[PBEsol] orthorhombic GeSiV in Fdd2: volume = 13.3 Å³/atom
[PBEsol] L12 FePt3 in Pm-3m (remark: not the ground state): volume = 14.3 Å³/atom; vs experiment: volume = 14.42 Å³/atom (diffraction)
[RPBE] Ta2Nb2C2TeS in Pmm2, +1% uniaxial strain along [010]: volume = 15.4 Å³/atom
[MACE-MPA-0 (machine-learned potential)] orthorhombic HfNbO4 in Pmmn: volume = 11.1 Å³/atom
[PBEsol] rhombohedral AgLi3Ni3O8 in R-3m, +3% biaxial strain parallel to (0001): volume = 9.6 Å³/atom
[PET-OMat-S (machine-learned potential)] orthorhombic BaO6PbZr2 in Pmm2, uniaxial strain ∥ [100]: -2.4%: volume = 15.0 Å³/atom
[PBEsol] orthorhombic lanthanum titanium trioxide: volume = 12.0 Å³/atom; vs experiment: volume = 12.52 Å³/atom (diffraction)
[CHGNet 0.3.0 (machine-learned potential)] hexagonal silica in P6322, +0.75% biaxial strain parallel to (11-20): volume = 16.4 Å³/atom; vs experiment: unstrained SiO2 (P3221): volume = 13.03 Å³/atom (diffraction)
[PBEsol] hP12-WB2 in P63/mmc: volume = 9.1 Å³/atom; vs experiment: volume = 8.91 Å³/atom (diffraction)
[LDA] HfTi2SiO8 in Pm: volume = 10.0 Å³/atom
[PET-OMat-S (machine-learned potential)] monoclinic AlIn2Sb3 in Cm, Cm-type order, 44% pairs of dissimilar atoms: volume = 34.3 Å³/atom
[LDA] cubic germanium nitride in I-43d: volume = 11.2 Å³/atom
[PBEsol] trigonal C3HfTa2 in P-3m1: volume = 11.3 Å³/atom
[PET-OMAD-S (machine-learned potential)] monoclinic zinc tin nitride in Pm: volume = 13.5 Å³/atom
[PBE] tetragonal strontium magnesium tungstate in I4/m: volume = 12.8 Å³/atom
[PET-OMat-S (machine-learned potential)] cubic gallium phosphide, -1% biaxial strain parallel to (001): volume = 20.6 Å³/atom; vs experiment: unstrained GaP (F-43m): volume = 20.24 Å³/atom (diffraction)
[PBEsol] orthorhombic Al2MoTi in Pmmm: volume = 15.2 Å³/atom
[PBEsol] trigonal InN2Y in P-3m1, under an applied pressure of 8 GPa: volume = 12.9 Å³/atom
[PBEsol] Sn2Si5Ge7 in Imm2, Imm2 order with 43% unlike pairs: volume = 23.1 Å³/atom
[PBE+D3(BJ)] wurtzite indium phosphide: volume = 25.8 Å³/atom; vs experiment: InP (F-43m): volume = 25.27 Å³/atom (diffraction)
[PET-OMat-S (machine-learned potential)] spinel MgO4Rh2 in Fd-3m, uniaxial strain ∥ [001]: -2%: volume = 11.4 Å³/atom; vs experiment: unstrained MgO4Rh2 (Fd-3m): volume = 11.08 Å³/atom (diffraction)
[PET-OMat-S (machine-learned potential)] trigonal Co5CuPt2 in P3m1: volume = 12.5 Å³/atom
[PET-OMat-S (machine-learned potential)] monoclinic O6Sr2TeZn in C2/m: volume = 13.1 Å³/atom
[PBEsol] orthorhombic Hg2SSe in Pmc21: volume = 27.2 Å³/atom
[PET-OMat-S (machine-learned potential)] Fe7Co in Im-3m, +1.2% biaxial strain in the (001) plane: volume = 11.6 Å³/atom
[PBE] hexagonal niobium carbide in P63/mmc: volume = 11.9 Å³/atom; vs experiment: NbC (Fm-3m): volume = 11.16 Å³/atom (diffraction)
[r2SCAN] epsilon-zirconium dihydride, under an applied pressure of 12 GPa: volume = 8.5 Å³/atom; vs experiment: ZrH2 (I4/mmm) at ambient pressure: volume = 9.25 Å³/atom (diffraction)
[PET-MAD-S 1.6+D3(BJ) (machine-learned potential)] GeS2 in P42/nmc, -3% biaxial strain in the (001) plane: volume = 21.6 Å³/atom; vs experiment: unstrained GeS2 (I-42d): volume = 22.88 Å³/atom (diffraction)
[PET-OMAD-S (machine-learned potential)] Nb3AsP2 in C2, -1.6% biaxial strain in the (001) plane: volume = 15.7 Å³/atom
[PBE] tetragonal Hf2O8TiZr in I-42m, uniaxial strain ∥ [100]: +0.8%: volume = 11.2 Å³/atom
[EAM (force field)] Fe7Pt8Ni in Cmmm: volume = 12.8 Å³/atom
[PBEsol] CdZnW2O8 in P2: volume = 11.8 Å³/atom